Calculated properties

SevenNet-0 (machine-learned potential) run on Ruddlesden-Popper strontium orthotitanate (space group I4/mmm) finished: atomic volume = 14 Å^3/atom; vs expt.: volume = 13.58 Å³/atom (diffraction)
MACE-MPA-0 (machine-learned potential) run on cubic LiMgNiPb (space group F-43m) finished: atomic volume = 17 Å^3/atom
DFT (PBEsol) run on hexagonal La2Cu2PbSn (space group P-6m2) finished: atomic volume = 24 Å^3/atom
LDA+U+SOC run on tetragonal potassium uranate (space group I4/mmm) finished: atomic volume = 17 Å^3/atom; vs expt.: volume = 17.62 Å³/atom (diffraction)
BLYP run on tetragonal IrPt4Al5 (space group P4/mmm) finished: atomic volume = 15 Å^3/atom
hybrid DFT (HSE06) run on rhombohedral KNbO3 (space group R3m), -4.5% biaxial strain in the (11-20) plane finished: atomic volume = 12 Å^3/atom; vs expt.: unstrained KNbO3 (P4mm): volume = 12.98 Å³/atom (diffraction)
N12 run on cubic UV2 (space group Fd-3m), +3% uniaxial strain parallel to [001] finished: atomic volume = 16 Å^3/atom
revTPSS run on trigonal YLuAl2O6 (space group P-3m1), +1% uniaxial strain parallel to [1-100] finished: atomic volume = 11 Å^3/atom
SCAN+rVV10 run on tetragonal P2O2Te (space group I4/mmm) finished: atomic volume = 14 Å^3/atom
SevenNet-l3i5 (machine-learned potential) run on chalcopyrite silver indium selenide, +1.6% uniaxial strain parallel to [001] finished: atomic volume = 29 Å^3/atom; vs expt.: unstrained AgInSe2 (I-42d): volume = 27.00 Å³/atom (diffraction)
DFT (PBEsol) run on tetragonal Zr4TaN4 (space group I4/m), +3% (001) biaxial strain finished: atomic volume = 13 Å^3/atom
DFT (PBEsol) run on tetragonal HfOSe (space group P4/nmm), -1.5% (110) biaxial strain finished: atomic volume = 14 Å^3/atom
DFT (r2SCAN) run on tetragonal ordered Hf0.5Ti1.5N (space group P4mm), +2.25% uniaxial strain parallel to [001] finished: atomic volume = 13 Å^3/atom
DFT (LDA) run on trigonal Sc4Sb2BiP (space group P-3m1) finished: atomic volume = 23 Å^3/atom
DFT (r2SCAN) run on rhombohedral HgMg3S3Te (space group R3m) finished: atomic volume = 26 Å^3/atom
BEEF-vdW run on orthorhombic Sn2LaPt (space group Cmcm) finished: atomic volume = 25 Å^3/atom
PET-OMAD-S (machine-learned potential) run on rhombohedral MgAl10O16 (space group R3m), +0.8% uniaxial strain parallel to [1-100] finished: atomic volume = 9 Å^3/atom
PET-OMat-S (machine-learned potential) run on orthorhombic CrMnSb2O8 (space group Cmmm) finished: atomic volume = 12 Å^3/atom
hybrid DFT (HSE06) run on cubic ordered Sn0.5Si0.5O2 (space group F-43m) finished: atomic volume = 22 Å^3/atom
PET-MAD-S 1.6 (machine-learned potential) run on orthorhombic TiRu4Ge3 (space group Pmmm) finished: atomic volume = 14 Å^3/atom
PET-MAD-S 1.6 (machine-learned potential) run on SiO2 (space group Cc) finished: atomic volume = 15 Å^3/atom; vs expt.: volume = 14.74 Å³/atom (diffraction)
HSE06+D3 run on cubic C4H12Br4FeAs (space group F-43m), 3 GPa finished: atomic volume = 13 Å^3/atom
DFT (r2SCAN) run on cubic Rb3CrTe4 (space group I-43m) finished: atomic volume = 42 Å^3/atom
DFT (r2SCAN) run on tetragonal ordered Sr0.2Ca0.8Ag (space group P4/mmm), +1% (001) biaxial strain finished: atomic volume = 26 Å^3/atom